DFT-PBEsol run on ScGaO3 (scandium gallium oxide) (R3c) finished: mean electronic relative permittivity = 4.691, long-wavelength refractive index (mean over directions) = 2.166, birefringence (extraordinary less ordinary index) = -0.052
DFT-PBEsol run on In5GaP6 (P-4m2) finished: lattice constant a = 4.102 Å, lattice constant c = 17.44 Å
DFT-PBEsol run on MoPt2Si3 (molybdenum platinum silicide) (Pmc21), Al incorporated on the Si sublattice (next to 2 Mo, 4 Pt and 2 Si), 1 in 12 finished: lattice constant a = 3.491 Å, lattice constant b = 9.165 Å, lattice constant c = 5.476 Å, mean distance from the doped site to its 8 nearest neighbours = 2.608 Å, change in volume per atom = 0.435 %
DFT (r2SCAN) run on WTiO4 (tungsten titanium oxide) (Pmmm) finished: density of states within about 0.4 eV of the Fermi level = 0.445 states/eV per atom
LAK run on hexagonal Laves phase zirconium dialuminide, neutral Zr vacancy, 36-atom cell, Al-rich (remark: doubtful: it includes the strain energy of another functional's geometry) finished: defect formation energy = 1.25 eV
DFT-PBEsol run on YSb, (001) film, about 12 Å thick, with Sc for the outermost Y finished: work function = 4.49 eV
DFT-PBE run on LaAlGe (lanthanum aluminum germanide) (I41md) finished: lattice constant a = 4.370 Å, lattice constant c = 14.86 Å, density = 5.583 g/cm³, mean distance to the nearest neighbour = 2.753 Å, shortest distance between two atoms = 2.479 Å; vs experiment: a = 4.339, c = 14.821 Å (tetragonal, ordered alpha-ThSi2 derivative, single crystal, 300 K, powder XRD)
DFT-PBE run on CaN2 (calcium diazenide) (I4/mmm), P incorporated on the N sublattice, 1 in 16 finished: substitution energy = 0.77 eV
GFN1-xTB (tight binding) run on Ga4InAs4P (I-4) finished: shear modulus (Hill average) = 29.06 GPa, Young's modulus (Hill average) = 75.46 GPa, elastic constant C11 = 95.12 GPa, elastic constant C12 = 42.53 GPa, elastic constant C13 = 48.91 GPa, elastic constant C33 = 90.38 GPa
DFT-PBEsol run on tetrataenite (FeNi), (110) face, 7.0 Å film finished: surface energy = 2.81 J/m2
PET-OMat-S (machine-learned potential) run on Sn2GeSi (R3m) finished: volume = 29.0 Å³/atom
PET-OMAD-S (machine-learned potential) run on beta-Ga2Se3 (Cc) finished: volume = 24.3 Å³/atom; vs experiment: volume = 24.56 Å³/atom (diffraction)